fluorite-type SrCl<sub>2</sub> (No. 225), (1 1 1) surface, slab thickness = 8.0 Å; PBEsol (remark: doubtful); average nearest-neighbour interatomic distance: 2.982 Å; smallest interatomic separation: 2.962 Å
Ca2AuAs (Immm), neutral Au-on-Ca antisite, under -3% of biaxial strain in the (110) plane (on the ordered crystal's own axes), 32-atom cell, from the pure elements; PBEsol; formation energy E<sub>f</sub>: 2.1 eV
zinc-blende GaP (F-43m), (110) surface, 7.7 Å film; PBEsol+D3; electron affinity: 4.3 eV; vs experimental value: electron affinity = 3.45 eV (single crystal, (110) face, cleaved surface, approximate preliminary value, photoemission)
TiGeSi (No. 43); PET-OMAD-S (machine-learned potential); ΔH<sub>f</sub>: -0.6 eV atom⁻¹
orthorhombic MgGeN<sub>2</sub>, (0 1 0) surface, slab thickness = 16.6 Å; LDA (remark: doubtful: it includes the strain energy of another functional's geometry); surface formation energy: 2.0 J/m^2
Pd<sub>2</sub>GaSb, film with its surfaces parallel to the (100) planes, thickness ≈ 7 Å, indices referred to the ordered cell, Pb substituted for the outermost Sb; PBEsol; workfunction: 4.3 eV
Bi<sub>2</sub>Te<sub>3</sub> (No. 166); vdW-DF-cx (remark: doubtful: the gap is so narrow that the bands may be inverted); hole conductivity effective mass (directional harmonic mean): 0.055 m_0; vs experimental value: hole mass = 0.21 m_e (300 K)
In2AlNAs2 (Imm2), (100) surface, 5.8 Å film; PBE; ionization potential: 4.7 eV
Li<sub>2</sub>HOI (No. 62); PBE; ΔH<sub>f</sub>: -1.5 eV atom⁻¹
Ge<sub>2</sub>SbGaTe<sub>5</sub> (No. 156), neutral germanium antisite on the tellurium site (next to 3 Sb), cell size N<sub>atoms</sub> = 36; rev-vdW-DF2; density of states within about 0.4 eV of the Fermi energy: 0.374 states/eV per atom
In4TeSeS2 (P3m1), neutral Te vacancy, 32-atom cell, from the pure elements; vdW-DF-C09 (remark: doubtful: it includes the strain energy of another functional's geometry); formation energy E<sub>f</sub>: 1.2 eV
CoH (Fm-3m); PBEsol; length of lattice vector a: 3.660 Å; calculated density: 8.119 g/cc; average nearest-neighbour interatomic distance: 1.830 Å; average distance d<sub>avg</sub> from Co to the 6 nearest atoms: 1.830 Å; vs experimental value: a = 3.712 Å (powder, 95 K, neutron diffraction)
InAlNSb (No. 160); LDA; ΔH<sub>f</sub>: -0.1 eV atom⁻¹
Cd<sub>3</sub>MgZn<sub>2</sub>O<sub>6</sub> (No. 157); r²SCAN; mean atomic volume: 14 Å³ per atom
CdHg<sub>5</sub>Zn<sub>2</sub>S<sub>4</sub>Se<sub>4</sub> (No. 38); PET-OMAD-S (machine-learned potential); ΔH<sub>f</sub>: -0.4 eV atom⁻¹
CoCu<sub>2</sub>Au<sub>3</sub>In<sub>6</sub> (No. 10); SevenNet-0 (machine-learned potential); ΔH<sub>f</sub>: -0.1 eV atom⁻¹
Na<sub>4</sub>H<sub>3</sub>F (No. 221); r²SCAN+D3(BJ); mean atomic volume: 13 Å³ per atom
SrPtAs (No. 194), (11-20) surface, slab thickness = 4.3 Å; PBE; density of states within about 0.4 eV of the Fermi energy: 0.598 states/eV per atom
HfSTe (No. 156), neutral sulfur vacancy, 27-atom supercell, elemental reference states; PBE+D3(BJ); formation energy E<sub>f</sub>: 4.5 eV
SnGe<sub>3</sub>Se<sub>4</sub> (No. 6), neutral selenium vacancy (site 4 of 4), 32-atom supercell, elemental reference states; PBE (remark: doubtful: it includes the strain energy of another functional's geometry); formation energy E<sub>f</sub>: 2.1 eV
PbO-type FeTe, freestanding sheet, thickness of 4 layers; PBE+D2; workfunction: 4.4 eV; vs experimental value: FeTe (P4/nmm): work function = 4.43 eV (film, 10 layers, (001) face, UPS)
Ta3CN2 (Amm2); PBEsol; ΔH<sub>f</sub>: -1.0 eV atom⁻¹
VMoN<sub>2</sub> (No. 194), neutral vanadium vacancy, cell size N<sub>atoms</sub> = 32; r²SCAN (remark: doubtful); total spin magnetic moment of the cell: 2.76 μ_B
MgCd<sub>3</sub>O<sub>4</sub> (No. 215); RPBE; mean atomic volume: 16 Å³ per atom